First-principles data

Na2SnO3 (C2/m, monoclinic) by DFT (r2SCAN) -> volume 12.0 Å^3/atom
Cs2RbNpF8 (I-4m2, tetragonal) by DFT (r2SCAN) -> volume 21.1 Å^3/atom
V2FeGa (Ama2, orthorhombic) by DFT (r2SCAN) -> volume 12.8 Å^3/atom
Al2Si2O5(OH)4 (Cc) by r2SCAN+rVV10 -> volume 9.5 Å^3/atom [experiment: volume = 9.67 Å³/atom (12 K, diffraction)]
Sc6SnS3 (P21/m, monoclinic) by DFT (r2SCAN) -> volume 20.5 Å^3/atom
VN3S2Cl2 (P-1) by r2SCAN+rVV10 -> volume 18.1 Å^3/atom
Ce4Pd12Sn25 (Im-3, cubic) by DFT (r2SCAN) -> volume 23.1 Å^3/atom
Cs3SrPb2F9 (P-3m1, trigonal) by DFT (r2SCAN) -> volume 22.3 Å^3/atom
Pd2Be (I4/mmm, tetragonal) by DFT (r2SCAN) -> volume 12.4 Å^3/atom
BaSr2H6 (Immm) by DFT (r2SCAN) -> volume 18.1 Å^3/atom
C9H14Cl4 (P-1, triclinic) by r2SCAN+rVV10 -> volume 10.0 Å^3/atom
Ca4SiP4 (P-43n, cubic) by DFT (r2SCAN) -> volume 23.2 Å^3/atom
Na4PbCe3S8 (R-3m, rhombohedral) by DFT (r2SCAN) -> volume 24.6 Å^3/atom
Pt2AgSn (Fm-3m, cubic) by DFT (r2SCAN) -> volume 16.9 Å^3/atom
CdIn2I2Br2 (C2/m, monoclinic) by r2SCAN+rVV10 -> volume 35.0 Å^3/atom
Gd2Rh2Pb (Cmmm, orthorhombic) by DFT (r2SCAN) -> volume 22.8 Å^3/atom
C6H4N2S4 (P21/c, monoclinic) by r2SCAN+rVV10 -> volume 13.4 Å^3/atom [experiment: volume = 14.06 Å³/atom (291 K, diffraction)]
Tb5Si3C (P63/mcm) by DFT (r2SCAN) -> volume 22.4 Å^3/atom
K2GeO2 (P-1, triclinic) by DFT (r2SCAN) -> volume 19.9 Å^3/atom
Ba2NiPd (R3m) by r2SCAN+rVV10 -> volume 34.6 Å^3/atom
Cu7Au3Ga4 (C2/m) by DFT (r2SCAN) -> volume 14.0 Å^3/atom
Sr7GeN6 (Pbcn, orthorhombic) by DFT (r2SCAN) -> volume 18.7 Å^3/atom [experiment: volume = 18.76 Å³/atom (293 K, diffraction)]
Ti3Pd2In2 (R-3m) by DFT (r2SCAN) -> volume 17.5 Å^3/atom
Ta4NiGe (I422, tetragonal) by DFT (r2SCAN) -> volume 16.1 Å^3/atom